Computed values

Compound & Symmetry & System & experiment & Method & Result \\
\hline
Cs$_2$TaOCl$_5$ & I4mm & - & - & evGW0@PBEsol & calculated E$_g$ 6.12 eV \\
copper bismuth telluride (Cu$_3$BiTe$_4$) & C2/m & - & - & DFT-PBEsol & V/N 23.8 Å3/atom \\
C$_2$H$_6$Br$_2$SSe & P2$_1$/c & P = 1.5 GPa & C2H6Br2SSe (P21/c) at ambient pressure: volume = 14.88 Å³/atom (100 K, diffraction) & rVV10 & V/N 13.8 Å3/atom \\
ordered FeS$_{0.25}$Te$_{0.75}$ & P4mm & (001)-plane biaxial strain: +4.5% & - & rev-vdW-DF2 & strain-induced change in total energy 32.33 meV atom⁻¹; avg. in-plane stress (+ = tension) 5.332 GPa \\